First-principles data

LDA run on O2SnZn (space group No. 166), at p = 12 GPa finished: density of states within about 0.2 eV of the Fermi energy = 0.131 states/eV per atom
PBE run on Co2NiS2Sn2 (space group No. 12), (001) in-plane biaxial strain of -1.5% finished: distance from Co to its farthest first-shell neighbor = 2.172 Å, out-of-plane strain ε⊥ for the (001) orientation = 1.354 %
PBE run on B4Ti3V (space group No. 6), (001) in-plane biaxial strain of +3% finished: calculated VBM–CBM gap = 0.00 eV
PBE run on Bi2SeTe2, freestanding sheet finished: valence band maximum below the vacuum level = 5.45 eV
rev-vdW-DF2 run on ordered W0.5Mo0.5S0.5Te1.5 (space group No. 156), (0001) in-plane biaxial strain of +2% finished: E_strain = 9.619 meV/atom, average in-plane stress (tensile positive) = 3.297 GPa
PBEsol run on cubic niobium carbide finished: bulk modulus B = 322 GPa [experiment: bulk modulus 300 GPa (room-temperature experiment of Brown et al. 1966)]
GW (G₀W₀@PBEsol) run on W2SeTe3 (space group P3m1) finished: calculated minimum direct band gap = 1.281 eV
PET-MAD-S 1.6 (machine-learned potential) run on GaGeInS4 (space group No. 119) finished: volume = 20.2 Å3/atom
PBEsol run on As3Ga2In (space group No. 156) finished: mean distance to the closest neighbouring atom = 2.479 Å, a-axis lattice constant = 4.105 Å, c = 10.09 Å, average distance from the As site to its 4 nearest neighbors = 2.519 Å
PBE run on OTeV (space group No. 65) finished: formation enthalpy = -1.15 eV atom⁻¹
PBEsol run on Ge3Si3N8 (space group Pm), +1.6% biaxial strain in the (010) plane (remark: doubtful) finished: hole effective mass mh* harmonically averaged over directions = 4.707 m_e
r2SCAN run on β-Ag2Te (space group P21/c), +3% shear strain between [010] and [100] finished: E_strain = 1.133 meV/atom, shear stress component = 0.526 GPa
PBE run on FeMnNi6 (space group No. 225) finished: magnetization M = 1.22 Bohr magnetons per atom
GFN1-xTB (tight binding) run on Co3PtSi4 (space group R3) (remark: without LO-TO splitting) finished: highest-frequency Γ mode without LO–TO splitting = 391 cm⁻¹
HSEsol run on 2H-copper scandium oxide (space group No. 194) finished: calculated VBM–CBM gap = 3.71 eV [experiment: CuScO2 (phase not stated): optical gap 3.3 eV]
PBE run on niobium pentoxide (space group No. 65), uniaxially strained by +0.8% along [100] finished: E_strain = 0.612 meV/atom, σ (uniaxial, tension positive) = 1.730 GPa
AM05 run on Ba2ZrTiO6 (space group P4mm) (remark: doubtful: it includes the strain energy of another functional's geometry) finished: ΔE (vs. Fm-3m phase) = -1.01 meV/atom
PBEsol run on HfMo2N3 (space group No. 164) finished: volume = 10.4 Å3/atom
PBEsol run on gallium arsenide, uniaxially strained by -1% along [111] finished: volume = 22.5 Å3/atom [experiment: unstrained GaAs (F-43m): volume 22.59 Å³/atom (diffraction)]
PET-OMat-S (machine-learned potential) run on AlLi2 (space group No. 63) finished: modulus of rigidity (Hill average) = 25.97 GPa, polycrystalline Young's modulus (Hill) = 60.90 GPa, Voigt-Reuss-Hill Poisson ratio ν_VRH = 0.172, speed of sound (longitudinal, polycrystalline) = 6.879 km/s, S-wave velocity of the polycrystalline material = 4.328 km/s, Debye temperature ΘD from the average sound velocity = 559.3 K
PBE run on m-lithium zirconate, (001) in-plane biaxial strain of +3% finished: a-axis lattice constant = 5.610 Å, unit-cell edge length b = 9.349 Å, c = 5.449 Å, ρ = 3.904 g cm⁻³, mean distance to the closest neighbouring atom = 2.092 Å, shortest center-to-vertex distance in the Li coordination polyhedron = 2.060 Å [experiment: Li2ZrO3 (C2/c): a = 5.427, b = 9.031, c = 5.423 Å (powder X-ray diffraction, on the paper's own axes); unstrained Li2ZrO3 (C2/c): density 4.15 g/cm³]
HSE06 run on TlGaSSe, sheet finished: calculated minimum direct band gap = 1.158 eV
r2SCAN run on ordered Sn0.25Ge0.5Si0.25O2 (space group No. 35) finished: calculated VBM–CBM gap = 2.67 eV
mBJ run on scandium niobate (space group No. 65) finished: hole effective mass mh* harmonically averaged over directions = 2.377 m_e